With GFN1-xTB (tight binding), we obtain for spinel Ga2O4Zn (space group Fd-3m) (under uniaxial strain of +3% in the [110] direction) a V/N of 12 Å^3/atom. Calculations on ordered Cs0.5K0.5LiSnS2 (space group Cm) with DFT-PBEsol yield an enthalpy of formation of -1.0 eV atom⁻¹. Calculations on Mn2Pb (space group P63/mmc) with DFT-HSE06 yield a density of states N(E) averaged over approximately E_F ± 0.4 eV of 0.540 states/eV per atom, a spin polarization near E_F of -40.02 % and a largest atomic spin magnetic moment of 4.525 μB. With MACE-MPA-0 (machine-learned potential), we obtain for MoPTi (space group Pmmn) (remark: doubtful: it relaxed to a cell whose proportions differ from the given one's by over 8%; without LO-TO splitting) an ω_max(Γ) of 362 1/cm. With PET-MAD-S 1.6 (machine-learned potential), we obtain for paratellurite (O2Te) a V/N of 15 Å^3/atom. Experimentally, it has a volume of 14.66 Å³/atom (diffraction). Calculations on MoP2 (space group C2/m) (-1.5% (001) biaxial strain) with HISS yield a V/N of 14 Å^3/atom. With SevenNet-0 (machine-learned potential), we obtain for ordered LaCo2Sb0.5As1.5 (space group Amm2) a v_t (polycrystal) of 1.572 km/s and a Debye temperature Θ_D from the average sound velocity of 200.8 K. Calculations on C5PbSi4 (space group I-4) with DFT-PBEsol yield an enthalpy of formation of 0.1 eV atom⁻¹. With DFT-PBEsol, we obtain for Ga2PtRhTi2 (space group P-6m2) (+2.4% (0001) biaxial strain) a V/N of 15 Å^3/atom. Calculations on LaSe6Sr2Ta (space group R-3) with DFT-r2SCAN yield an enthalpy of formation of -1.7 eV atom⁻¹. Calculations on Al3Ca2 (space group Immm) with MACE-MPA-0 (machine-learned potential) yield an enthalpy of formation of -0.3 eV atom⁻¹. With DFT-PBEsol, we obtain for C3Ta2V4 (space group P3m1) a bulk modulus B of 243 GPa. Calculations on PbS2Zn (space group Pmn21) with rVV10 (remark: doubtful: the gap is so narrow that the bands may be inverted) yield a direction-averaged hole mass m_h (harmonic mean) of 0.375 m0. With MACE-MPA-0 (machine-learned potential), we obtain for C5Mo2W2Zr (space group P3m1) a modulus of rigidity (Hill average) of 145.6 GPa, a Young's modulus E in the Hill approximation of 385.5 GPa, an elastic stiffness constant C11 of 590.8 GPa, an elastic stiffness constant C12 of 238.3 GPa, an elastic stiffness constant C13 of 241.8 GPa and an elastic stiffness constant C33 of 652.1 GPa. Calculations on AlCdCuS3 (space group Cm) with DFT-PBEsol (remark: doubtful) yield a direction-averaged hole mass m_h (harmonic mean) of 0.445 m0. Calculations on BC3Ti4 (space group Cm) with DFT-r2SCAN yield a mean bond length at the B site for 2-fold coordination of 1.741 Å and a mean bond length at the C site for 2-fold coordination of 2.023 Å.